First-principles data

Ba₂NH (R-3m); DFT-HSE06; volume 24.0 Å³ per atom [expt.: volume = 23.97 Å³/atom (293 K, diffraction)]
Al₂YAsSe₆ (Pm); r²SCAN+rVV10; volume 26.3 Å³ per atom
CoZr₂ (I4/mcm); r²SCAN+rVV10; volume 18.4 Å³ per atom [expt.: volume = 18.62 Å³/atom (diffraction)]
As₂S₃ (P2₁); r²SCAN+rVV10; volume 25.0 Å³ per atom [expt.: As2S3 (P21/c): volume = 23.14 Å³/atom (diffraction)]
TiPdBa₂O₆ (Fm-3m); DFT-HSE06; volume 12.6 Å³ per atom
BaTb2CoO5 (Immm); DFT-r2SCAN; volume 13.9 Å³ per atom
GaScO₃ (C2/m); DFT-r2SCAN; volume 11.8 Å³ per atom
In₃SeS₂ (Cm); r²SCAN+rVV10; volume 27.4 Å³ per atom
NaZr3AsS4 (P3m1); r²SCAN+rVV10; volume 20.9 Å³ per atom
Y8C3I9 (C2/m); r²SCAN+rVV10; volume 28.7 Å³ per atom
Mo₂CuK₃O₈ (C2/c); DFT-r2SCAN; volume 16.7 Å³ per atom
Au₄Cs (P-6m2); DFT-r2SCAN; volume 25.6 Å³ per atom
ThKCs₄P₃ (C2/m); r²SCAN+rVV10; volume 41.0 Å³ per atom
TlAuYLi (F-43m); DFT-PBEsol; volume 19.8 Å³ per atom
W₃O₁₂B₂ (P2); DFT-r2SCAN; volume 14.7 Å³ per atom
Ti₂O₃F (C2/m); r²SCAN+rVV10; volume 11.2 Å³ per atom
TiCuRbTe₃ (C222₁); DFT-r2SCAN; volume 34.1 Å³ per atom
LuAuH (P-6m2); DFT-r2SCAN; volume 16.3 Å³ per atom
chalcopyrite CdGeAs₂; DFT-r2SCAN; volume 25.3 Å³ per atom
ZrLi₂Rb₂Te₄ (Ibam); DFT-r2SCAN; volume 35.9 Å³ per atom
PtYI (R-3m); r²SCAN+rVV10; volume 29.2 Å³ per atom
BiTlO₂ (Pm); DFT-r2SCAN; volume 21.1 Å³ per atom
Tc₂PaSb (Fm-3m); DFT-r2SCAN; volume 18.7 Å³ per atom
Pd₄Na₇As (P4/mmm); DFT-r2SCAN; volume 27.5 Å³ per atom